DFT results

A neutral native phosphorus interstitial (P<sub>i</sub>) in sodium indium phosphide NaInP (C2/m, no. 12) (pure-element reservoirs, 36-atom supercell) was studied in r2SCAN+rVV10 (remark: doubtful), where its formation energy equals 1.0 eV.
Within evGW0@r2SCAN, vacancy-ordered double perovskite rubidium chloroplatinate (Fm-3m, no. 225) is found to have a computed widest gap near the Fermi level of 4.825 eV and a computed gap between filled and empty levels of 4.825 eV.
Within HISS, fluorine substituting for boron (FB) in hafnium cobalt boride HfCo<sub>2</sub>B<sub>2</sub> (I4/mmm, no. 139) (1 in every 10 substituted) is found to have a density of states within about 0.4 eV of the Fermi level of 0.234 states/eV per atom.
Within r2SCAN, Ti<sub>3</sub>Rh<sub>2</sub>NiGaAl<sub>2</sub> (Amm2, no. 38) is found to have a formation energy of -0.8 eV per atom.
The (100) face of Pd<sub>4</sub>Au<sub>2</sub>Cu<sub>5</sub> intermetallic (C2/m, no. 12) (film 12.8 angstroms in thickness) was studied in HSE03, where its work function equals 4.7 eV.
Within r2SCAN, YPb<sub>3</sub> intermetallic (Pm-3m, no. 221) is found to have a lattice constant a of 4.861 Å. When it is measured, a = 4.813 Å (experimental value quoted from Havinga et al. 1970).
Within PBEsol, Hf<sub>3</sub>Ir<sub>5</sub> intermetallic (Pbam, no. 55) is found to have a density of states within about 0.4 eV of the Fermi level of 0.427 states/eV per atom.
A sheet of Ge4Se3Te (P21/m) (2 layers) was studied in r2SCAN+rVV10, where its mean distance to the nearest neighbour equals 2.561 Å, its height between the outermost atoms equals 8.270 Å and its mean spacing of the layers equals 5.507 Å.
the lanthanum iridium rhodium arsenide LaIrRhAs<sub>2</sub> (Cmme, no. 67) was studied in rev-vdW-DF2, where its density of states within about 0.4 eV of the Fermi level equals 0.591 states/eV per atom.
S substituting for O (next to 2 Ca and 4 Sr) in Sr3CaO4 (Cmmm) (1 in 16) was studied in MACE-MPA-0+D3(BJ) (machine-learned potential), where its substitution energy equals 2.5 eV.
Within HSE06, the (11-20) surface of YPd2Si (P63/mmc) (10.6 Å film) is found to have a density of states within about 0.2 eV of the Fermi level of 0.447 states/eV per atom.
A neutral phosphorus vacancy (VP) (3-fold site) in strontium phosphide SrP<sub>4</sub> (P2<sub>1</sub>/c, no. 14) (30-atom simulation cell) was studied in PBEsol, where its computed gap between filled and empty levels equals 0.180 eV.